Task: estimate the r2SCAN+rVV10 result for hexagonal Cs1 La1 O2 (No. 194).
Answer: ΔH<sub>f</sub> -2.87 eV atom⁻¹

Task: estimate the optB88-vdW result for NaCuS (P4/nmm).
Answer: ΔH<sub>f</sub> -0.72 eV atom⁻¹

Q: What does DFT (PBE) give for tetragonal Ga1 Pt3 (No. 127)?
A: The ΔH<sub>f</sub> is -0.45 eV atom⁻¹.
When Ga1 Pt3 (Pm-3m) is measured, the formation enthalpy is -165 kJ/mol, or -0.428 eV/atom (powder, direct synthesis calorimetry at 1373 K).

Q: What does DFT (PBE) give for monoclinic Ga1 Hf1 O6 Ta1 (No. 9)?
A: The ΔH<sub>f</sub> is -2.73 eV atom⁻¹.